{"formula": "Zr3InN", "sg": "Cmcm", "xc": "DFT (PBEsol)", "net moment [μB/atom]": 0.0}
{"formula": "rhombohedral RbBrF6", "sg": "R-3m", "xc": "r2SCAN with independent particles and HSE06's gap, where absorption reaches 1 per μm", "remark": "by direct transitions alone, 0.04 eV above the indirect gap", "photon energy at which absorption reaches 1 per μm [eV]": 5.20}
{"formula": "Y3Ir4Zn7", "sg": "Immm", "xc": "DFT (r2SCAN)", "net moment [μB/atom]": 0.0}
{"formula": "kotulskite (PdTe)", "case": "compare: mixture", "xc": "DFT (PBEsol)", "volume in PBEsol [Å³ per atom]": 21.02, "formation energy in PBEsol [eV per atom]": -0.379, "observed": "volume = 21.17 Å³/atom (diffraction), formation enthalpy = -39 kJ/mol (298 K)"}
{"formula": "tetragonal Ag2HgI4", "xc": "HSE06 with spin-orbit coupling", "theoretical band gap [eV]": 1.9, "observed": "Ag2HgI4 (I-4): band gap = 2.45 eV (nanostructure, diffuse reflectance)"}
{"formula": "cubic K3SbO3", "sg": "P2_13", "xc": "DFT (r2SCAN)", "density [g/cm³]": 3.26, "energy above competing phases [meV/atom]": -79, "cohesive energy [eV/atom]": 3.62}
{"formula": "rhombohedral Sc2Ti3CN4", "sg": "R-3m", "xc": "DFT (r2SCAN)", "density [g/cm³]": 4.88, "energy above competing phases [meV/atom]": 1, "cohesive energy [eV/atom]": 6.75, "states at Fermi level [per eV per atom]": 0.25}
{"formula": "BiTa2S4", "sg": "R-3m", "xc": "DFT (PBEsol)", "net moment [μB/atom]": 0.0}
{"formula": "orthorhombic HfTe3", "sg": "Cmcm", "xc": "DFT (r2SCAN)", "share of sunlight that a flat surface absorbs [%]": 49, "plasmonic quality −ε1/ε2 at 633 nm": 0.00, "reflectance at 633 nm [%]": 43, "transmittance of daylight through a film 10 nm thick [%]": 29}
{"formula": "tetragonal MgSiTe5", "sg": "I-4", "xc": "r2SCAN+rVV10", "density [g/cm³]": 5.12, "energy above competing phases [meV/atom]": 46, "cohesive energy [eV/atom]": 3.03}
{"formula": "cubic Ni2P", "sg": "Fm-3m", "xc": "DFT (r2SCAN)", "volume [Å³/atom]": 12, "observed": "Ni2P (P-62m): volume = 11.17 Å³/atom (diffraction)"}
{"formula": "monoclinic KTeO2F", "sg": "Cc", "xc": "DFT (r2SCAN)", "net moment [μB/atom]": 0.0}
{"formula": "monoclinic CsRbI3", "sg": "Cm", "xc": "r2SCAN+rVV10", "density [g/cm³]": 3.89, "energy above competing phases [meV/atom]": 85, "cohesive energy [eV/atom]": 2.54, "states at Fermi level [per eV per atom]": 0.09}
{"formula": "hexagonal C3N", "sg": "P6/mmm", "xc": "DFT (r2SCAN)", "net moment [μB/atom]": 0.0}
{"formula": "monoclinic TlIn3I2Br2", "sg": "P2_1/m", "xc": "r2SCAN+rVV10, averaged at 300 K", "mean hole mass [mₑ]": 0.32}
{"formula": "trigonal Na2HfSe3", "sg": "P-31m", "xc": "r2SCAN+rVV10", "volume [Å³/atom]": 24}